Crystal	Space group	Functional	Remark	Result	measured
Sr₃Bi₂Se₆	R3̄m, no. 166	LDA	doubtful: it includes the strain energy of another functional's geometry	formation enthalpy -1.37 eV/atom	-
Ba₂CdSeO₆	Fm3̄m, no. 225	vdW-DF3-opt2	-	K0 121 GPa	-
tungsten carbide	P6₃/mmc, no. 194	r2SCAN	-	density ρ 15.44 g/cm^3; mean NN distance 2.210 angstrom; unit-cell edge length a 2.912 angstrom; lattice parameter c 5.738 angstrom; minimum pair distance r_min around W sites 2.210 angstrom	WC (P-6m2): density 15.77 g/cm³ (X-ray)
C5H8O3	C2/c	rVV10	-	polycrystalline shear modulus in the Voigt-Reuss-Hill approximation 6.73 GPa; Hill Young's modulus EH 17.23 GPa; Voigt-Reuss-Hill Poisson ratio ν_VRH 0.281	-
tin diselenide	Pa3̄, no. 205	LDA	-	mean atomic volume 27.7 Å³/atom	SnSe2 (P-3m1): volume 25.74 Å³/atom (diffraction)
Ru₂Co₃PtAl₆	P4/mmm, no. 123	r2SCAN	-	calculated Eg 0.00 eV	-
CdSn₂Se₂Te	Fmmm, no. 69	PET-OMat-S (machine-learned potential)	-	polycrystalline shear modulus in the Voigt-Reuss-Hill approximation 16.80 GPa; Hill Young's modulus EH 44.74 GPa; largest normal-mode wavenumber at the simulation cell's Brillouin-zone center 114.0 cm-1; Voigt-Reuss-Hill Poisson ratio ν_VRH 0.332; longitudinal wave velocity of the polycrystalline aggregate 3.274 km s⁻¹; transverse wave speed cT in a polycrystalline solid 1.643 km s⁻¹	-
Na₂PbMnP₂O₈	P3̄m1, no. 164	HSE06+BSE	-	Eb (lowest direct exciton) 0.892 eV; lowest bright exciton energy 4.245 eV; RI at 589 nm (incl. excitons) 1.803	-
copper(II) hexafluorosilicate	R3̄, no. 148	PBEsol	-	formation enthalpy -2.50 eV/atom	-
BaSrNi₂Zn₂Ge₄	C222, no. 21	HSE06	-	density of states within about 0.2 eV of the Fermi energy 0.356 states/eV per atom	-
Hg3Be2S5	R3m	r2SCAN	-	unit-cell edge length a 3.834 angstrom; lattice parameter c 49.53 angstrom; density ρ 6.162 g/cm^3; mean NN distance 2.281 angstrom; shortest Be–neighbor distance in the first coordination shell 2.037 angstrom; longest center-to-vertex distance in the Be coordination polyhedron 2.305 angstrom	-
Mg₃ZnCd₂S₄Se₂	P1, no. 1	r2SCAN	-	mean atomic volume 24.0 Å³/atom	-